{"compound": "quartz-type GaAsO4", "method": "RPBE", "bulk modulus [GPa]": 34}
{"compound": "CsSmCdSe3", "space_group": "Cmcm", "method": "rVV10", "volume [Å³ per atom]": 32.7, "expt.": "volume 31.66 Å³/atom (153 K, diffraction)"}
{"compound": "BaMnF4", "space_group": "Cmc2_1", "method": "DFT-PBE", "isotropic shear modulus [GPa]": 20.1, "isotropic Young's modulus [GPa]": 53.5, "isotropic Poisson's ratio": 0.330, "elastic constant C11 [GPa]": 116, "elastic constant C12 [GPa]": 35.3, "elastic constant C13 [GPa]": 53.4}
{"compound": "face-centered cubic Au", "method": "PBE+D3", "bulk modulus [GPa]": 164, "expt.": "bulk modulus 173.2 GPa (300 K)"}
{"compound": "Sc5Pb3", "space_group": "P6_3/mcm", "method": "r²SCAN+D3", "volume [Å³ per atom]": 23.8, "expt.": "volume 23.90 Å³/atom (diffraction)"}
{"compound": "rock-salt MnS", "method": "B3LYP", "volume [Å³ per atom]": 18.3, "expt.": "volume 17.82 Å³/atom (diffraction)"}
{"compound": "wurtzite BeO", "method": "r²SCAN, harmonic", "highest phonon at Γ with LO-TO splitting [cm⁻¹]": 1112, "expt.": "zone-centre LO phonon 1095 cm⁻¹ (wurtzite, single crystal, E1)"}
{"compound": "zinc-blende HgTe", "method": "optB88-vdW", "volume [Å³ per atom]": 36.4, "expt.": "volume 34.01 Å³/atom (diffraction)"}
{"compound": "ZnAl2O4 spinel", "space_group": "Fd-3m", "method": "DFT-PBE", "remark": "without LO-TO splitting", "top optical phonon [cm⁻¹]": 737, "expt.": "highest zone-centre phonon 758 cm⁻¹ (single crystal, Raman)"}
{"compound": "KV2O4(IO3)3", "space_group": "Ima2", "method": "BLYP", "energy of formation [eV per atom]": -1.17}
{"compound": "CuHg(SeO3)2", "space_group": "P2_1/c", "method": "HSEsol", "volume [Å³ per atom]": 14.4, "expt.": "volume 14.51 Å³/atom (293 K, diffraction)"}
{"compound": "CuCrO2", "space_group": "R-3m", "method": "AM05", "remark": "without LO-TO splitting", "top optical phonon [cm⁻¹]": 682, "expt.": "highest zone-centre phonon 702.7 cm⁻¹ (3-layer polytype, powder, Raman)"}
{"compound": "pyrite-type MnSe2", "method": "vdW-DF2", "energy of formation [eV per atom]": -0.33, "expt.": "formation enthalpy -180.5 kJ/mol (single crystal, 298.15 K, recalculated from 630-760 K with estimated heat capacity, emf)"}
{"compound": "Ca2N", "space_group": "R-3m", "method": "revPBE+D3", "lattice constant a [Å]": 3.558, "lattice constant c [Å]": 18.641, "expt.": "a = 3.638 Å (anti-CdCl2 type)"}
{"compound": "Rb4Ge(P2S6)2", "space_group": "C2/c", "system": "on the r2SCAN+rVV10 structure", "method": "PBEsol-1/2", "computed band gap [eV]": 2.39, "expt.": "Rb4Ge(P2S6)2 (monoclinic): band gap 3.0 eV"}
{"compound": "Ba6Al4(B6O13)(B6O14)(BO3)2", "space_group": "P-1", "method": "vdW-DF-cx", "lattice constant a [Å]": 7.028, "lattice constant b [Å]": 13.864, "lattice constant c [Å]": 14.715, "cell angle α [degrees]": 86.21, "cell angle β [degrees]": 89.12, "cell angle γ [degrees]": 83.37}
{"compound": "AgI", "space_group": "F-43m", "method": "r²SCAN, corrected for spin-orbit coupling", "computed least direct gap [eV]": 1.60, "expt.": "band gap 2.8 eV (zincblende)"}
{"compound": "defect chalcopyrite CdIn2Te4", "method": "BEEF-vdW", "volume [Å³ per atom]": 38.0, "expt.": "volume 34.10 Å³/atom (diffraction)"}
{"compound": "K2CuNbS4", "space_group": "Fddd", "method": "PBE+D3", "computed band gap [eV]": 1.97}
{"compound": "zinc-blende BeSe", "space_group": "F-43m", "method": "DFT-PBE", "volume [Å³ per atom]": 17.4}
{"compound": "cubic BaTiO3", "space_group": "Pm-3m", "method": "LAK", "lattice constant a [Å]": 4.029, "expt.": "a = 3.996 Å (cubic perovskite)"}
{"compound": "NaIn(TeO3)2", "space_group": "Pbca", "method": "DFT-HSE06", "computed band gap [eV]": 4.40}
{"compound": "CsCl-type CsBr", "space_group": "Pm-3m", "method": "HSE06+D3", "energy of formation [eV per atom]": -2.03, "expt.": "formation enthalpy -2.04 eV/atom (CsCl type, 298 K)"}
{"compound": "celestine (SrSO4)", "method": "PET-OMat (a learned potential that was trained on PBE), at its own relaxed structure and not DFT's", "energy of formation [eV per atom]": -2.21, "expt.": "formation enthalpy -345 kcal/mol, or -2.49 eV/atom (298 K)"}